[PET-OMAD-S (machine-learned potential)] sodium thallium oxide (NaTlO2) in R-3m, pressurized to 1.5 GPa: lattice thermal conductivity at 300 K, averaged over x, y and z = 5.156 W/m-K, 300 K lattice thermal conductivity (LTC) transverse to the c axis = 5.751 W/m-K, κL,c(300 K) = 3.967 W/m-K, lattice thermal conductivity (κxx + κyy + κzz)/3 at 300 K with one isotope per element = 5.162 W/m-K
[DFT-r2SCAN] AgAl3 in I4/mmm: B0 = 94 GPa
[r²SCAN+D3(BJ)] fcc Ca, pressurized to 3 GPa: Fermi velocity averaged over the Fermi surface = 3.836 10⁵ m/s
[PET-OMAD-S (machine-learned potential)] N2 Si1 Zn1 in R3m: second-order elastic constant C44 = 75.21 GPa, Voigt-Reuss-Hill Poisson ratio ν_VRH = 0.281, vL (polycrystal) = 7.988 km s⁻¹, transverse acoustic velocity vT in polycrystalline form = 4.411 km s⁻¹, elastic Debye temperature θD = 669.0 K
[WC] B1 In1 N2 in P-4m2: effective mass of electrons = 0.16 m0
[DFT-PBEsol] MgGeN2 in R3m, +1.5% biaxial strain in the (0001) plane (remark: doubtful: the gap is so narrow that the bands may be crossed or inverted): calculated Eg = 0.1 eV; vs experiment: MgGeN2 (Pna21): band gap 4.28 eV (film, optical transmittance)
[HSE06@PBE] Ge1 O4 Sn1 in Cmmm: calculated Eg = 2.8 eV
[PET-MAD-S 1.6 (machine-learned potential)] Al1 O4 P1 in I-4, pressurized to 8 GPa: atomic volume = 12 Å3/atom; vs experiment: Al1 O4 P1 (P3221) at ambient pressure: volume 12.88 Å³/atom (298 K, diffraction)
[GW (G0W0 from PBE)] NaYSe2 in R-3m: calculated lowest direct band-gap energy E_dir = 4.065 eV
[DFT-r2SCAN] rock-salt TaC in Fm-3m: electronic DOS in a window of about ±0.2 eV centered on the Fermi energy = 0.305 states/eV per atom, Fermi velocity averaged over the Fermi surface = 9.961 10⁵ m/s
[TPSS] yttrium carbide (YC6) in Pm-3m: atomic volume = 10 Å3/atom
[vdW-DF-C09] Nb2MoB6 in R-3m: electronic DOS in a window of about ±0.4 eV centered on the Fermi energy = 0.406 states/eV per atom, maximum zone-centre vibrational frequency of the computational cell = 843.4 1/cm
[DFT (LDA)] SiGe in P-6m2, +2.4% biaxial strain in the (0001) plane: atomic volume = 21 Å3/atom
[DFT-r2SCAN] B2 MgAg in Pm-3m, pressurized to 2.5 GPa: electronic DOS in a window of about ±0.2 eV centered on the Fermi energy = 0.260 states/eV per atom, Fermi velocity averaged over the Fermi surface = 13.31 10⁵ m/s
[DFT-r2SCAN] Ta3TiC4 in I4/mmm: formation energy from the elements = -0.9 eV atom⁻¹
[DFT-PBEsol] antiperovskite K3OI: modulus of rigidity (Hill average) = 14.25 GPa, Hill-averaged Young's modulus = 34.89 GPa, second-order elastic constant C11 = 44.05 GPa, second-order elastic constant C12 = 9.59 GPa, second-order elastic constant C44 = 12.55 GPa
[DFT-PBEsol] YHg in Pm-3m: modulus of rigidity (Hill average) = 29.80 GPa, Hill-averaged Young's modulus = 78.91 GPa, second-order elastic constant C11 = 99.94 GPa, second-order elastic constant C12 = 61.97 GPa, second-order elastic constant C44 = 40.33 GPa, maximum zone-centre vibrational frequency of the computational cell = 140.1 1/cm
[PET-OMAD-S (machine-learned potential)] CuAu-I AlGaAs2: atomic volume = 23 Å3/atom
[DFT-PBEsol] gallium aluminum phosphide (GaAlP2) in P-4m2: B0 = 86 GPa
[DFT-PBEsol] Ni2AgSi in Fm-3m: formation energy from the elements = -0.1 eV atom⁻¹
[DFT-PBEsol] HfNi2Sn in Fm-3m, on the lattice of TiNi2Sn: net magnetization = 0.0 μB/atom
[DFT-PBE] magnesium zinc selenide (Mg3ZnSe4) in Cm: atomic volume = 26 Å3/atom
[DFT-PBE] Ti2TaRu3 intermetallic in P4/mmm: atomic volume = 15 Å3/atom
[GFN1-xTB (tight binding)] Al2AsP in P-4m2, 1 + 1 superlattice: atomic volume = 21 Å3/atom
[vdW-DF-C09] Al2 N1 P1 in R3m, -2.4% (0001) biaxial strain: atomic volume = 15 Å3/atom
[SevenNet-l3i5 (machine-learned potential)] B1 ZrN, pressurized to 5 GPa: atomic volume = 12 Å3/atom; vs experiment: ZrN (Fm-3m) at ambient pressure: volume 11.99 Å³/atom (diffraction)
[DFT-HSE06] Mg2Si in Fm-3m, -0.8% biaxial strain in the (001) plane: calculated Eg = 0.5 eV; vs experiment: unstrained Mg2Si (Fm-3m): band gap 0.71 eV (polycrystal)
[CHGNet 0.3.0 (machine-learned potential)] AlB2-type ScB2 in P6/mmm, +1.6% (10-10) biaxial strain: lowest zone-center optical phonon frequency (negative if imaginary) = 292.0 1/cm
[DFT-r2SCAN] titanium molybdenum carbide (TiMoC) in R3m: atomic volume = 13 Å3/atom
[DFT-PBE] TaWMo intermetallic in I4mm: ρλ figure of merit for basal-plane transport = 9.188 10⁻¹⁶ Ω m², ρλ along the c-axis = 11.00 10⁻¹⁶ Ω m²
[DFT-PBEsol] L12 ScAl3, pressurized to 15 GPa: a-axis length = 3.904 Å, calculated density = 3.512 g/cm³, average nearest-neighbor distance = 2.761 Å, minimum distance from Al to its nearest neighbors = 2.761 Å, maximum distance from Al to its first-shell neighbors = 2.761 Å, ΔV/V = -11.89 %; vs experiment: ScAl3 (L12 ordered cubic, Pm-3m) at ambient pressure: a = 4.103 Å (300 K); ScAl3 (Pm-3m) at ambient pressure: density 3.032 g/cm³ (X-ray density)
[HSE06@PBE] Cl1 La1 O1 in P4/nmm: calculated lowest direct band-gap energy E_dir = 6.183 eV